DFT results

orthorhombic FeCo2Cl6 (Pnnm) was studied in a study of an altermagnet's splitting in HSE06 (with r2SCAN+U+rVV10's k-mesh correction) (remark: from a coarse k-mesh), where its mean altermagnetic splitting in HSE06 equals 0.043 eV.

Within r2SCAN+rVV10, Cs4KInTe4 (I-4) is found to have a magnetic moment of 0.00 μB per atom.

Within HSE06, Mg2BeSe3 (Cmc21) is found to have a computed band gap of 3.95 eV.

trigonal GaTeBr (P-3m1) was studied in r2SCAN+rVV10, where its magnetic moment equals 0.00 μB per atom.

Experiment gives HfO2 (monoclinic, P21/c) a formation enthalpy of -1145 kJ/mol. cotunnite hafnium oxide (Pnma) was studied in PBE, where its formation energy equals -3.32 eV per atom.

Within r2SCAN+U, tetragonal VTaO4 (I41md) is found to have a volume of 11.1 Å³ per atom.

Measurements on BN (hexagonal, P63/mmc) find a formation enthalpy of -1.318 eV/atom (298 K). orthorhombic boron nitride (Fmm2) was studied in vdW-DF-cx, where its formation energy equals -1.32 eV per atom.

Within r2SCAN+rVV10, orthorhombic PtBaAs2 (Cmcm) is found to have a magnetic moment of 0.00 μB per atom.

Na4ScO2F3 (R-3m) was studied in HSE06, where its computed band gap equals 6.07 eV.

Within r2SCAN, hexagonal Mg3Tm (P63/mmc) is found to have a density of Tm d states at the Fermi level of 2.16 per eV per Tm atom.

orthorhombic AuZnNaS2 (Pccm) was studied in r2SCAN+rVV10, where its formation energy equals -0.75 eV per atom.

Within HSEsol, monoclinic Al2SrTeSe3 (C2) is found to have a magnetic moment of 0.00 μB per atom.

Within r2SCAN+rVV10, trigonal La2SbI2 (P-3m1) is found to have a volume of 39.3 Å³ per atom.

Within r2SCAN with spin-orbit coupling, cubic TlSr2K (Fm-3m) is found to have a band gap with spin-orbit coupling in r2SCAN of 0.00 eV.

Au2PdSn (Pmmn) was studied in r2SCAN, where its shear modulus equals 23 GPa and its Young's modulus equals 66 GPa.

orthorhombic InCuGeS4 (Imma) was studied in HSE06, where its computed least direct gap equals 0.97 eV.

Within r2SCAN, Ca2Pt2Cd (Immm) is found to have a magnetic moment of 0.00 μB per atom.

Within r2SCAN, Ra3BaO4 (P63/mmc) is found to have a formation energy of -2.57 eV per atom.

Within r2SCANh, monoclinic NiLa2KO5 (P21/c) is found to have a volume of 14.8 Å³ per atom.

In the lab, NiBaO2 (Cmcm) shows a volume of 15.66 Å³/atom (diffraction). trigonal NiBaO2 (P3121) was studied in r2SCAN+U, where its volume equals 16.6 Å³ per atom.

NaZnP (P4/nmm) was studied in HSE06, where its magnetic moment equals 0.00 μB per atom.

Experiment gives Sc2O3 (Ia-3) a formation enthalpy of -1905 kJ/mol. Within r2SCAN, monoclinic scandium oxide is found to have a formation energy of -3.80 eV per atom.

Within r2SCAN, Li7Lu3Cu2As6 (P-3m1) is found to have a magnetic moment of 0.00 μB per atom.

Within r2SCAN, trigonal InHgPd3Mg (P3m1) is found to have a volume of 16.9 Å³ per atom.